Crystal & Space group & System & Method & Result & measured \\
\hline
Sr2SiGeH12 & #166 & biaxially strained by -1.2% in the (0001) plane & HSE06 & computed energy gap 2.2 eV & - \\
KO3Br & #11 & in the KO3Cl lattice & vdW-DF2 & computed lowest direct bandgap 3.382 eV & - \\
RaSrCaFeO6 & #216 & - & HSE06 & electronic density of states near the Fermi level (within about 0.2 eV) 0.302 states/eV per atom; spin polarisation in the vicinity of the Fermi level -100 %; maximum spin magnetic moment on a single atom 2.634 μ_B & - \\
Ta2C3 & Cmcm & - & PBEsol & electronic density of states near the Fermi level (within about 0.2 eV) 0.317 states/eV per atom & - \\
intermetallic La3Au3Bi4 & #220 & - & PBEsol & formation energy from the elements -0.9 eV per atom & - \\
rubidium silver hafnium selenide (Rb2Ag2HfSe4) & #21 & - & evGW0@PBEsol & computed energy gap 2.8 eV & - \\
delafossite LaCuO2 & #166 & biaxially strained by -0.8% in the (10-10) plane & PBEsol & volume 18 Å3/atom & unstrained LaCuO2 (R-3m): volume = 18.10 Å³/atom (diffraction) \\
Yb2AgAuIn4 & Amm2 & +3% uniaxial strain along [010], other dimensions held & rMS-RPBEl & electronic density of states near the Fermi level (within about 0.2 eV) 0.327 states/eV per atom & - \\
Y2SSe2 & #160 & - & r2SCAN+D3(BJ) & stiffness matrix element C13 13.13 GPa; stiffness matrix element C33 36.44 GPa; stiffness matrix element C44 7.63 GPa; νH 0.278 & - \\
zinc-blende MnTe & - & biaxially strained by +1.5% in the (111) plane & MACE-MPA-0 (machine-learned potential) & total energy per atom referenced to zero strain 2.913 meV per atom; mean in-plane stress σ∥ (positive = tensile) 0.950 GPa & - \\
rubidium silver arsenide (Rb5AgAs2) & #166 & - & PET-OMat-S+D3(BJ) (machine-learned potential) & bulk modulus K 17 GPa & - \\
hafnium zirconium molybdenum silicide (HfZr3Mo2Si4) & #38 & (001) plane strained biaxially by +2%, remaining dimensions unchanged & HSE12 & electronic density of states near the Fermi level (within about 0.2 eV) 0.255 states/eV per atom; total energy per atom referenced to zero strain 17.28 meV per atom; mean in-plane stress σ∥ (positive = tensile) 7.821 GPa & - \\
VWCN & #156 & - & PBEsol & electronic density of states near the Fermi level (within about 0.2 eV) 0.545 states/eV per atom & - \\
bismuth iron oxide (BiFeO3) & #99 & under uniaxial strain of +3% in the [100] direction, other dimensions fixed & rev-vdW-DF2 & maximum spin magnetic moment on a single atom 3.692 μ_B; total energy per atom referenced to zero strain 6.192 meV per atom; axial stress under uniaxial loading (tensile positive) 5.272 GPa & unstrained BiFeO3 (perovskite, R3c): ordered moment = 3.7 μB (for Fe, neutron diffraction) \\
intermetallic Ni2CuGa & #123 & - & WC & frequency of the lowest Γ-point optical mode (negative values denote imaginary frequencies) 175.8 cm⁻¹ & - \\
CaC4O4 & I41/amd & +1.6% uniaxial strain along [100] & PBEsol & electron band mass 2.23 m0 & - \\